formula & space group & case & theory & remark & result & experiment \\
\hline
trigonal Ga$_{2}$SSe & No. 164 & two-dimensional crystal, 4-layer stack & PBE+D3(BJ) & - & cleavage energy E$_{cl}$ 0.29 J m⁻² & - \\
B1 rubidium bromide(110) surface & - & thickness t = 9.7 Å & MACE-MPA-0 (machine-learned potential) & - & E$_{surf}$ 0.24 J m⁻² & - \\
rhombohedral AuPd & No. 166 & Pt$_{\mathrm{Au}}$ defect, +1% biaxial strain in the (0001) plane (cubic {111}), 6.25% Pt substitution & DFT-PBEsol & doubtful & density of states within about 0.4 eV of the Fermi energy 0.745 states/eV per atom & - \\
cubic Cl$_{8}$Li$_{6}$V & No. 225 & Va$_{\mathrm{Cl}}$ (q = 0) defect (5-fold site), 30-atom simulation cell & DFT-r2SCAN & - & net magnetic moment of the simulation cell (spin only) 6.999 μB; max. atomic spin moment m$_{s}$ 2.907 μB & - \\
SnSi7Ge8 & P1 & As substituting for Ge (site 8 of 8), 1 in 16 & DFT-r2SCAN & doubtful: it includes the strain energy of another functional's geometry & substitution energy 0.60 eV & - \\
orthorhombic As$_{2}$NiTe$_{2}$Zn & No. 31 & - & PET-OMat-S (machine-learned potential) & doubtful: it relaxed to a cell whose proportions differ from the given one's by over 8% & volume per atom 26.1 Å^3/atom & - \\
Ni2MnIn & Fm-3m & (110) surface, 8.6 Å film & DFT-PBEsol & - & vacuum work function 4.34 eV & - \\
tetragonal CoFeNiPt & No. 123 & Ni$_{\mathrm{Pt}}$ (q = 0) defect, 32-atom simulation cell & optB86b-vdW & - & density of states within about 0.4 eV of the Fermi energy 0.886 states/eV per atom; near-E$_{F}$ spin polarization -43.33 %; net magnetic moment of the simulation cell (spin only) 43.14 μB; max. atomic spin moment m$_{s}$ 2.842 μB & - \\
tetragonal thallium gallium ditelluride & No. 140 & - & PBE0 & - & calculated band gap 1.68 eV & band gap = 0.84 eV (thermal gap from electrical transport) \\
titanium(IV) oxide-II(100) surface & - & thickness t = 4.5 Å & PBE0 & - & electron affinity 3.91 eV & TiO2 (phase not stated): electron affinity = 4 eV \\
BaSrNiWO6 & F-43m & - & DFT-PBEsol & - & unit-cell edge length a 7.930 Å & - \\
B1 strontium monotelluride(110) surface & - & thickness t = 7.0 Å & vdW-DF & - & electron affinity 2.41 eV & SrTe (Fm-3m): electron affinity = 2.4 eV (temperature dependence of conductivity and thermionic emission) \\